Simulation summary

At the hybrid DFT (HSE06) level, ZnGa$_2$SiAs$_4$ (I-42m) shows a lowest optical phonon at the zone centre (negative if imaginary) of 81.24 cm⁻¹. According to DFT (PBEsol), WMnFeAl (F-43m) (+1% biaxial strain in the (001) plane) has a lowest optical phonon at the zone centre (negative if imaginary) of 178.3 cm⁻¹. According to N12, the titanium chromium selenide TiCrSe$_2$ (P-31m) has a density of states within about 0.4 eV of the Fermi level of 0.812 states/eV per atom, a spin polarisation near the Fermi level of 8.95 % and a largest spin moment on one atom of 2.044 μB. According to r²SCAN+rVV10, CuCN$_2$ (P2$_1$/c) has a bulk modulus of 105 GPa. At the DFT (r2SCAN) level, infinite-layer SrCuO2 (P4/mmm) (remark: without LO-TO splitting) shows a highest zone-center phonon of 515 cm⁻¹. As measured, SrCuO2 (Cmcm) has a highest zone-centre phonon of 580 cm⁻¹ (single crystal, polarized far-infrared reflectivity fit). At the r²SCAN+D3(BJ)-ATM level, GaPTe$_2$Se$_2$ (P1) shows an electron effective mass of 0.64 electron masses. According to DFT (r2SCAN), the strontium molybdenum fluoride SrMoF$_6$ (P312) (-0.8% equibiaxial strain in (11-20)) has a volume of 16.8 Å³ per atom. According to DFT (r2SCAN), the cesium sodium iridium fluoride Cs$_2$NaIrF$_6$ (Fm-3m) has a formation energy of -2.55 eV per atom. At the DFT (r2SCAN) level, the indium aluminum arsenide In$_5$AlAs$_6$ (P3m1) shows a lattice constant a of 4.257 Å, a lattice constant c of 21.03 Å, a density of 5.286 g/cm³ and a mean distance to the nearest neighbour of 2.593 Å. According to GFN1-xTB (tight binding), Ga$_3$AlNAs$_3$ (Pmm2) has a volume of 20.1 Å³ per atom. According to optB88-vdW, WRu3Si4 (R3) (+0.75% shear strain between [11-20] and [1-100]) has a density of states within about 0.2 eV of the Fermi level of 0.581 states/eV per atom. According to r²SCAN+D3(BJ), Ta$_4$AuC$_2$S (P-6m2) has a volume of 14.0 Å³ per atom. At the DFT (PBEsol) level, Rb$_2$AsCl$_5$ (I4mm) shows a volume of 30.5 Å³ per atom. At the DFT (PBEsol) level, intermetallic ScTiCo$_4$ (F-43m) (remark: without LO-TO splitting) shows a highest zone-center phonon of 362 cm⁻¹. At the DFT (PBEsol) level, intermetallic TiTaMnPt (F-43m) (remark: doubtful: the cell is unstable against strain in DFT) shows an elastic constant C11 of 190.1 GPa, an elastic constant C12 of 249.7 GPa and an elastic constant C44 of 63.78 GPa. At the PET-OMat-S (machine-learned potential) level, the barium gold germanide BaAu$_2$Ge$_2$ (I4/mmm) shows a volume of 23.7 Å³ per atom. According to PET-OMat-S+D3(BJ) (machine-learned potential), Ga$_8$P$_3$As$_4$Sb (Pm) has a formation energy of -0.28 eV per atom. At the DFT (PBEsol) level, the hafnium tungsten aluminum nitride HfW$_2$AlN$_4$ (P3m1) (remark: doubtful: the cell is unstable against strain in DFT) shows an elastic constant C11 of 312.9 GPa, an elastic constant C12 of 178.7 GPa, an elastic constant C13 of 181.4 GPa, an elastic constant C33 of 548.6 GPa and an elastic constant C44 of -46.61 GPa. At the r²SCAN+D3(BJ) level, HfTeSe (C2/m) (at p = 2 GPa) shows a density of states within about 0.2 eV of the Fermi level of 0.074 states/eV per atom. According to DFT (PBEsol), intermetallic IrZnGa (P-62m) has a phonon-limited resistivity at 300 K of 22.0 μΩ cm. At the DFT (PBEsol) level, the tin carbide Sn$_3$C (R-3m) shows a formation energy of 0.59 eV per atom. According to DFT-LDA, wurtzite CdS ([0001] axis strained uniaxially by -2%) has a volume of 24.3 Å³ per atom. In the lab, unstrained CdS (P63mc) shows a volume of 25.12 Å³/atom (diffraction). According to mBEEF, intermetallic AgNiIn$_2$Bi$_2$ (F222) has a volume of 22.2 Å³ per atom. According to PET-MAD-S 1.6+D3(BJ) (machine-learned potential), the indium gallium phosphide InGa$_2$P$_3$ (P3m1) (+1.6% equibiaxial strain in (0001)) has a volume of 22.2 Å³ per atom.